Simulation summary

Q: What does r²SCAN give for ErScZr2Ru4 (space group P4/mmm)?
A: The volume is 17.4 Å³ per atom.

Q: What does r²SCAN give for Cu5Sn (space group F-43m)?
A: The volume is 13.4 Å³ per atom.

Q: What does r²SCAN give for TaReP2 (space group P-6m2)?
A: The volume is 14.8 Å³ per atom.

Q: What does r2SCAN+rVV10 give for Si3C2 (space group I41/amd)?
A: The volume is 11.7 Å³ per atom.

Task: estimate the r²SCAN result for Ca3YCu4O8 (space group I4/mmm).
Answer: volume 11.7 Å³ per atom

Q: What does r²SCAN give for ruthenium(IV) sulfide (space group Pnnm)?
A: The volume is 15.4 Å³ per atom.
In the lab, RuS2 (Pa-3) shows a volume of 14.72 Å³/atom (diffraction).

Q: What does HSE06+D3 give for palladium disulfide (space group P-3m1)?
A: The volume is 16.2 Å³ per atom.
As measured, PdS2 (Pbca) has a volume of 18.99 Å³/atom (diffraction).

Q: What does PBEsol give for TaWOsB (space group Cmc21)?
A: The volume is 13.1 Å³ per atom.

Q: What does r²SCAN give for AgZnGaS3 (space group Cm)?
A: The volume is 20.9 Å³ per atom.

Q: What does optB86b-vdW give for Ba3Ir (space group Cmcm)?
A: The volume is 40.0 Å³ per atom.

Task: estimate the r²SCAN result for Mg3Zn3Mn2Mo7ON14 (space group P3m1).
Answer: volume 9.8 Å³ per atom

Q: What does r2SCAN+rVV10 give for Sr2PaP3 (space group C2/m)?
A: The volume is 26.6 Å³ per atom.

Task: estimate the r²SCAN result for Sr3MoO6 (space group P21/c).
Answer: volume 14.2 Å³ per atom

Q: What does rev-vdW-DF2 give for hypochlorous anhydride (space group Imm2)?
A: The volume is 23.8 Å³ per atom.

Q: What does r2SCAN+rVV10 give for BaZnGeO4 (space group P63)?
A: The volume is 15.5 Å³ per atom.

Q: What does r2SCAN+rVV10 give for CdBi2 (space group Pnnm)?
A: The volume is 30.5 Å³ per atom.